Computed values

| Crystal | Symmetry | System | Functional | Remark | Result | experiment |
|---|---|---|---|---|---|---|
| AsIn₂P (010) surface | Cm, #8 | 6.3 Å film | r²SCAN+D3(BJ)-ATM | - | E_vac − E_VBM 5.28 eV | - |
| InPd₂Zn | P4/mmm, #123 | Si on the In site (Si_In), 1 in 8 | BEEF-vdW | - | DOS within ~0.4 eV of E_F 0.348 states/eV per atom | - |
| Ba2BiTaO6 | R-3 | Ag substituting for Bi, 1 in 4 | BLYP | doubtful: the moment doesn't fit the electron count, so bands are partly filled on this k-mesh | net magnetic moment of the simulation cell (spin only) 1.065 μB; largest atomic spin magnetic moment 0.418 μB | - |
| Cl₄HgK₂ (010) surface | C2/m, #12 | 4.2 Å film | PET-OMAD-S (machine-learned potential) | - | surface energy per unit area 0.09 J/m^2 | - |
| Ag2TeS | Cmc21 | (110) surface, 12.2 Å film | DFT (PBEsol) | - | calculated band gap 0.00 eV | - |
| Ag₂HgOSiTe₃ | Cm, #8 | - | BEEF-vdW | doubtful: it includes the strain energy of another functional's geometry | formation energy per atom -0.31 eV/atom | - |
| BaSe₃ (001) surface | Cmcm, #63 | 14.6 Å film | vdW-DF3-opt1 | - | CBM depth below vacuum 4.02 eV | - |
| scheelite-type O₄VY | I4₁/a, #88 | Ge on the vanadium site (Ge_V), 1 in 4 | r²SCAN+D3(BJ)-ATM | - | net magnetic moment of the simulation cell (spin only) 1 μB; largest atomic spin magnetic moment 0.147 μB | - |
| Mn2FeSn3 | Cmmm | Al substituting for Sn (site 1 of 2), 1 in 18 | r²SCAN+rVV10 | doubtful: it includes the strain energy of another functional's geometry | energy of substitution 0.19 eV | - |
| BrCsF₆ | R-3m, #166 | - | DFT (PBEsol) | - | average volume per atom 18.8 Å^3/atom | BrCsF6 (R-3): volume 17.48 Å³/atom (diffraction) |
| Cu₃In (0001) surface | P6₃/mmc, #194 | 10.7 Å film | DFT (PBEsol) | - | calculated band gap 0.00 eV | - |
| IrRhTi | P2/c, #13 | - | DFT (PBEsol) | - | mean Ir–neighbor distance (12 nearest neighbors) 2.716 Å | - |
| Al₂As₄BIn (11-20) surface | R3m, #160 | 7.9 Å film | DFT (r2SCAN) | - | CBM depth below vacuum 4.04 eV | - |
| Mo₃NbSe₇Te | P1, #1 | Al on the Mo site (Al_Mo) (next to 5 Se and 1 Te), 1 in 6 | rVV10 | - | DOS within ~0.4 eV of E_F 0.573 states/eV per atom | - |
| Cd₆SSe₇Zn₂ | P3m1, #156 | neutral Cd self-interstitial (Cdᵢ), 48-atom cell | r²SCAN+D3(BJ)-ATM | - | calculated largest eigenvalue gap in the neighborhood of the Fermi level 0.626 eV; calculated HOMO-LUMO energy gap ΔE_HL 0.256 eV | - |
| CrMn₄Nb₅ (110) surface | P4/mmm, #123 | 8.6 Å film | DFT (r2SCAN) | - | surface energy per unit area 2.31 J/m^2 | - |
| chalcopyrite AgGaS2 | I-42d | B substituting for Ga, 1 in 8 | r²SCAN0 | - | calculated largest eigenvalue gap in the neighborhood of the Fermi level 3.478 eV; calculated HOMO-LUMO energy gap ΔE_HL 3.478 eV | undoped AgGaS2 (I-42d): band gap 2.64 eV (300 K, direct, absorption) |
| As₃In₄N | Amm2, #38 | - | hybrid DFT (HSE06) | - | DOS within ~0.4 eV of E_F 0.108 states/eV per atom | - |
| C11b AlCr₂ | - | Au on the Cr site (Au_Cr), 1 in 18 | DFT (LDA) | - | DOS within ~0.4 eV of E_F 0.742 states/eV per atom | - |
| AgAlCu₂ | P4mm, #99 | - | DFT (LDA) | - | DOS within ~0.4 eV of E_F 0.263 states/eV per atom | - |
| CoIr₂V | P4/mmm, #123 | neutral Ir monovacancy (v_Ir), 32-atom cell | hybrid DFT (HSE06) | - | DOS within ~0.4 eV of E_F 0.400 states/eV per atom | - |
| Mg₂NSc₆ (111) surface | Fm-3m, #225 | 20.9 Å film | DFT (r2SCAN) | - | average distance from each atom to its closest neighbor 2.432 Å; z_max − z_min of the slab's atomic positions 18.45 Å; shortest nearest-neighbor distance 2.176 Å | - |
| CoPS (010) surface | Pmn2₁, #31 | 17.5 Å film | mBEEF | - | electron work function 5.36 eV | - |
| Al₂Co₃Cu (11-20) surface | P3m1, #156 | 3.9 Å film | DFT (r2SCAN) | doubtful | surface energy per unit area 1.89 J/m^2 | - |